Cs2GeF6 [Fm-3m] by GGA-PBE => calculated smallest direct gap 5.993 eV
ZrGeO₄(010) [Cmmm], t_film = 6.7 Å by GGA-PBEsol => ionization energy 7.55 eV
ordered W₀.₅Mo₀.₅Si₂(010) [P2₁/m], t_film = 4.6 Å by GGA-PBE => surface energy 2.18 J/m2
stannite Cu₂ZnSnSe₄, Ga_Sn center, 1 of 4 replaced by GGA-PBEsol => lattice constant a 5.623 Å, lattice constant c 11.32 Å, mean distance from the doped site to its 4 nearest neighbours 2.449 Å, change in volume per atom -1.565 %
2H-SiC [P63mc], (11-20) surface, 7.7 Å film, hydrogen-capped by GLLB-SC => calculated band gap 4.95 eV; vs experimental value: bulk SiC (2H, P63mc): band gap 3.2 eV
ordered TiSi₀.₇₅Ge₀.₂₅ [Pmmm], Nb_Ti center (site 1 of 2), 25% Nb-doped by GGA-PBEsol => lattice constant a 3.577 Å, lattice constant b 4.408 Å, lattice constant c 7.536 Å, mean distance from the doped site to its 12 nearest neighbours 2.789 Å, change in volume per atom 2.169 %
WSnSe₄ [P6̄m2], Sb_Se center (next to 3 W), 25% Sb-doped by r²SCAN (remark: doubtful: the average over energy may be far from the value at the Fermi level itself, and can even change the other way) => density of states within about 0.4 eV of the Fermi level 0.326 states/eV per atom
ordered FeS₀.₅Se₀.₅ [P4mm], ultrathin sheet, 1-layer slab by PBE+D3(BJ) (remark: doubtful) => density of states within about 0.2 eV of the Fermi level 0.603 states/eV per atom
ordered Ta₁.₅Nb₀.₅O₅ [Amm2], N_O center (site 3 of 6), 1 of 20 replaced by r²SCAN => net spin moment of the cell 1 μB, largest spin moment on one atom 0.581 μB
ordered Cd₀.₅Hg₀.₅S₀.₅Te₀.₅ [R3m] by DFT-LDA (remark: doubtful: it includes the strain energy of another functional's geometry) => energy of formation -0.27 eV/atom
CsCl-type YRh(110), t_film = 4.8 Å by GGA-PBEsol => density of states within about 0.2 eV of the Fermi level 0.568 states/eV per atom
ordered Zn₀.₅Hg₀.₅Te(112̄0) [R3m], t_film = 9.1 Å by PBE+D3(BJ) => electron affinity 4.06 eV
In₄Te₃ [R3̄m], Cl_Te center (site 2 of 2), 8.33% Cl-doped by GGA-PBE => density of states within about 0.4 eV of the Fermi level 0.413 states/eV per atom
ordered In₀.₇₅Al₀.₂₅P [Pmm2] by GGA-PBE => calculated band gap 0.96 eV; vs experimental value: In0.75Al0.25P (alloy, P63mc): band gap 2.05 eV (nanostructure, 300 K, cathodoluminescence)
PdIn₂, (010) surface slab, approximately 7 Å in thickness, {100}-oriented in the parent tetragonal frame, tin in place of the outermost indium by GGA-PBEsol => calculated band gap 0.00 eV
SrBi₃(111) [Pm3̄m], t_film = 14.4 Å by GGA-PBEsol => calculated band gap 0.00 eV; vs experimental value: bulk SrBi3 (L1_2, Pm-3m): band gap 0 eV (a metal, no gap)
delta-WN, Ta_W center, 1 of 18 replaced by GGA-PBE => lattice constant a 2.874 Å, lattice constant c 2.902 Å, mean distance from the doped site to its 6 nearest neighbours 2.199 Å, change in volume per atom 0.295 %
ordered PtGe₀.₅Si₀.₅(100) [Pmn2₁], t_film = 3.6 Å by PET-OMat-S (machine-learned potential) => surface energy 0.83 J/m2
FeNbSe₄ [Cm] by r2SCAN+rVV10 (remark: doubtful: it includes the strain energy of another functional's geometry) => energy of formation -0.56 eV/atom
TiOsP [P31m], neutral V_Ti center, 27-atom host supercell by SCAN => density of states within about 0.4 eV of the Fermi level 0.384 states/eV per atom
ordered Ge₀.₇₅Si₀.₂₅O₂ [C2/m] by GGA-PBEsol => shear modulus (Hill average) 148.4 GPa, Young's modulus (Hill average) 370.3 GPa
InSb-I(110), t_film = 18.2 Å by MACE-MPA-0+D3(BJ) (machine-learned potential) => surface energy 0.59 J/m2
Ge₄Si₃C(112̄0) [P3m1], t_film = 7.6 Å by GGA-PBE => surface energy 0.72 J/m2
RhNiAl2 [P4/mmm], (110) surface, 4.2 Å film by DFT-LDA => density of states within about 0.2 eV of the Fermi level 0.569 states/eV per atom